First-principles data

Task: estimate the DFT (r2SCAN) result for Sc5S6 (C2/m, #12).
Answer: lattice constant a 6.363 Å, lattice constant b 11.00 Å, lattice constant c 6.349 Å, density 3.307 g/cm³, mean distance to the nearest neighbour 2.582 Å and β of the conventional cell 109.5 °

Q: What does hybrid DFT (HSE06) give for the (100) facet of LaScP (I4/mmm, #139) (d_slab = 8.3 Å) (remark: doubtful: it includes the strain energy of another functional's geometry)?
A: The surface energy is 1.02 J/m².

Task: estimate the DFT (r2SCAN) result for LaGaOSe2 (Pca21, #29).
Answer: lattice constant a 5.999 Å, lattice constant b 12.30 Å and lattice constant c 5.977 Å

Q: What does DFT (PBEsol) give for SrIn2N2 (P63/mmc, #194)?
A: The energy of formation is -0.38 eV per atom.

Q: What does rMS-RPBEl give for Sc incorporated on the Ir sublattice in IrO2 (P42/mnm, #136) (1 out of 8)?
A: The substitution energy is -6.92 eV.

Task: estimate the DFT (r2SCAN) result for BaCu2Si (R-3m, #166).
Answer: density of states within about 0.4 eV of the Fermi level 0.406 states/eV per atom

Task: estimate the rev-vdW-DF2 result for the (11-20) facet of BaCu (R-3m, #166) (d_slab = 8.7 Å).
Answer: calculated band gap 0.00 eV

Task: estimate the DFT (r2SCAN) result for the (110) facet of RuRh2Pt (P4mm, #99) (d_slab = 5.7 Å).
Answer: density of states within about 0.2 eV of the Fermi level 1.352 states/eV per atom

Task: estimate the PET-OMat-S (machine-learned potential) result for a neutral Y vacancy in YCuIn5 (P4/mmm) (28-atom cell, from the pure elements).
Answer: defect formation energy 1.86 eV

Q: What does PET-MAD-S 1.6 (machine-learned potential) give for BP (P42/mnm, #136)?
A: The elastic constant C44 is 135.9 GPa, the Poisson's ratio (Hill average) is 0.178, the Vickers hardness (empirical estimate) is 19.40 GPa, the longitudinal speed of sound in a polycrystal is 10.79 km/s, the transverse speed of sound in a polycrystal is 6.750 km/s and the elastic Debye temperature is 958.8 K.
In the lab, BP (F-43m) shows a Poisson's ratio of 0.19 and a Debye temperature of 985 K. In the lab, BP (sphalerite, F-43m) shows a microindentation hardness of 37 GPa (low-temperature form).

Q: What does DFT-LDA give for the (100) surface of PtPd2Ag6 (C2/m) (16.9 Å film)?
A: The calculated band gap is 0.00 eV.

Q: What does r²SCAN-L give for wolframite NiWO4 (remark: not the ground state)?
A: The largest spin moment on one atom is 1.611 μB.
Experiment gives NiWO4 (P2/c) an ordered moment of 2.25 μB (for Ni, by neutron diffraction, on a single crystal).

Task: estimate the DFT (r2SCAN) result for VPt14Ni (P4/mmm) (remark: doubtful).
Answer: density of states within about 0.4 eV of the Fermi level 1.162 states/eV per atom

Task: estimate the rVV10 result for a 2D form of ScBr3 (R-3, #148) (1 layer thick).
Answer: ionization potential 7.26 eV

Task: estimate the r²SCAN+SOC result for a neutral Sc vacancy defect (site 1 of 3) in Mg4Sc5Au (P4/mmm, #123) (40-atom supercell, elemental reference states).
Answer: defect formation energy 1.65 eV

Task: estimate the DFT (r2SCAN) result for the (10-10) facet of MgSc2Pd3 (P-3m1, #164) (d_slab = 11.9 Å).
Answer: density of states within about 0.2 eV of the Fermi level 0.570 states/eV per atom

Q: What does DFT (PBEsol) give for the (100) facet of ZrPd2Al5 (I4/mmm, #139) (d_slab = 4.1 Å)?
A: The work function is 4.38 eV.

Q: What does DFT (PBEsol) give for BaAg2SiSTe3 (P1, #1)?
A: The lattice constant a is 6.320 Å, the lattice constant b is 6.696 Å and the lattice constant c is 6.858 Å.

Q: What does vdW-DF3-opt2 give for the (101) facet of V4WIr5 (P4/mmm, #123) (d_slab = 10.8 Å) (remark: doubtful: it includes the strain energy of another functional's geometry)?
A: The surface energy is 3.17 J/m².

Task: estimate the DFT (r2SCAN) result for Be incorporated on the B sublattice in CdB2GeO6 (R-3, #148) (1 out of 8).
Answer: calculated widest gap near the Fermi level 3.980 eV and calculated gap between filled and empty levels 0.000 eV

Task: estimate the DFT (PBEsol) result for TiSiC2 (P-4m2, #115).
Answer: bulk modulus 190 GPa

Task: estimate the GAM result for a slab model of the (10-10) surface of PtAg5 (approximately 13 Å in thickness, {11-20}-oriented in the parent hexagonal frame, mercury in place of the outermost silver).
Answer: work function 3.98 eV

Task: estimate the hybrid DFT (HSE06) result for Cu2ZrAs2 (P-3m1).
Answer: calculated band gap 0.00 eV

Task: estimate the DFT (r2SCAN) result for neutral H in an interstitial position in Zn3SSe2 (P3m1, #156) (36-atom supercell, elemental reference states).
Answer: defect formation energy 2.43 eV

Q: What does r²SCAN+SOC give for the (100) facet of ZrAg2 (I4/mmm, #139) (d_slab = 3.5 Å)?
A: The calculated band gap is 0.00 eV.

Q: What does MS1 give for a neutral Cd-on-Pb antisite in PbCdSn2Te4 (P2/m, #10) (32-atom supercell, elemental reference states) (remark: doubtful: it includes the strain energy of another functional's geometry)?
A: The defect formation energy is 0.26 eV.

Q: What does DFT (r2SCAN) give for Sn substituting for Ti in Ti2Ag (I4/mmm) (1 in 18)?
A: The density of states within about 0.4 eV of the Fermi level is 0.733 states/eV per atom.

Task: estimate the r²SCAN+rVV10 result for the (001) facet of FePd3Cu (Cmcm, #63) (d_slab = 7.7 Å).
Answer: work function 4.76 eV

Q: What does DFT (r2SCAN) give for As incorporated on the N sublattice in ScZrN2 (R-3m, #166) (1 out of 14)?
A: The density of states within about 0.4 eV of the Fermi level is 0.240 states/eV per atom.

Q: What does DFT (r2SCAN) give for MnFe3Ni2 (P4mm, #99) (remark: doubtful: it relaxed to a cell whose proportions differ from the given one's by over 8%)?
A: The calculated band gap is 0.00 eV.

Q: What does hybrid DFT (HSE06) give for the (100) facet of Ag3AsS4 (Pmn21, #31) (d_slab = 3.9 Å)?
A: The ionization potential is 6.10 eV.

Task: estimate the DFT-LDA result for the (001) facet of NaCdAs (Pnma, #62) (d_slab = 16.0 Å).
Answer: calculated band gap 0.00 eV